Computed values

an AlNbO4(010) slab (space group Pnc2, orthorhombic) (film thickness 4.6 Å) was studied in DFT (LDA), where its E_vac − E_VBM equals 8.90 eV.
a TiNiSi2(100) slab (space group Pmn21, orthorhombic) (film thickness 7.6 Å) was studied in DFT-PBE, where its WF equals 4.29 eV.
an ordered Ga0.8Al0.2P0.2As0.8(100) slab (space group Imm2, orthorhombic) (film thickness 8.0 Å) was studied in DFT-r2SCAN, where its average nearest-neighbour interatomic distance equals 2.395 angstrom, its distance between the top and bottom atomic planes of the slab equals 6.514 angstrom and its minimum interatomic distance equals 2.322 angstrom.
Within MACE-MPA-0 (machine-learned potential), Ru3Ga (space group P63/mmc, hexagonal) is found to have a G_Hill of 71.21 GPa, a Hill-averaged Young's modulus of 194.9 GPa, an elastic stiffness c11 of 326.8 GPa, an elastic stiffness c12 of 198.9 GPa, an elastic stiffness c13 of 192.6 GPa and an elastic stiffness c33 of 421.5 GPa.
Within DFT-PBE, neutral Li in an interstitial position (Li_i) in willemite-II Si3N4 (space group I-43d, cubic) (28-site supercell) is found to have a largest displacement magnitude among host-lattice atoms of 0.211 angstrom.
BaAg2TiSe4 (space group I222, orthorhombic) was studied in PET-MAD-S 1.6 (machine-learned potential), where its G_Hill equals 12.90 GPa, its Hill-averaged Young's modulus equals 34.58 GPa, its ν (Hill average) equals 0.340, its longitudinal sound velocity v_l (polycrystalline) equals 3.121 km s⁻¹, its v_t (polycrystal) equals 1.536 km s⁻¹ and its elastic-constant Debye temperature T_D equals 170.7 K.
Within DFT-PBE, a B1 NaCl(001) slab (film thickness 14.0 Å) (remark: doubtful: it includes the strain energy of another functional's geometry) is found to have a γ_surf of 0.13 J/m2. When it is measured, the surface energy is 0.3 J/m² ((001) face, extrapolated to 0 K, cleavage or contact angle).
Within DFT-PBEsol, Hf2Zr2C3N (space group R-3m, rhombohedral) is found to have an a of 3.265 angstrom and a unit-cell parameter c of 31.89 angstrom.
Within PET-OMAD-S (machine-learned potential), AlBN2 (space group P-4m2, tetragonal) is found to have a highest Gamma-point phonon wavenumber of the calculated cell of 922.1 cm⁻¹.
Within r²SCAN+SOC, Ga substituting for Si (10-fold site) in TiTaSi4 (space group F222) (1 in 24) is found to have an electronic DOS in a window of about ±0.4 eV centered on the Fermi energy of 0.245 states/eV per atom.
Within PBE0@PBE, a N atom occupying an O lattice site (NO) (site 3 of 3) in β-Ga2O3 (on 1 of 18 sublattice sites) is found to have a calculated widest band gap in the vicinity of the Fermi level of 3.942 eV, a calculated gap between the highest occupied and lowest unoccupied levels of 3.942 eV, a total magnetization of the cell of 1 μB and a maximum local spin moment of 0.300 μB. As measured, undoped Ga2O3 (beta, monoclinic, C2/m) has a band gap of 4.6 eV (powder, 300 K, diffuse reflectance).
Within DFT-PBE, ordered Sc0.4In0.4Al0.2N (space group Imm2, orthorhombic) is found to have an average electron effective mass of 0.18 m_e.
A Ta atom occupying a W lattice site (TaW) (site 2 of 4) in ordered WSe1.25Te0.75 (space group Pm, monoclinic) (on 1 of 8 sublattice sites) was studied in rVV10, where its a equals 5.983 angstrom, its b equals 3.468 angstrom, its unit-cell parameter c equals 13.61 angstrom, its average distance from the dopant site to its 6 nearest neighbors equals 2.668 angstrom and its change in average atomic volume equals 0.560 %.
Within DFT-PBEsol, an In2MoO6(001) slab (space group P42/mnm, tetragonal) (film thickness 9.6 Å) is found to have an electron affinity (EA) of 3.47 eV.
Within PBE+D3(BJ), a sheet of PtS2 (space group P-3m1) (4 layers) is found to have a cleavage energy E_cl of 0.62 J/m2.
Within DFT-PBEsol, a Ru2Al3(001) slab (space group I4/mmm, tetragonal) (film thickness 7.1 Å) is found to have a γ_surf of 1.51 J/m2.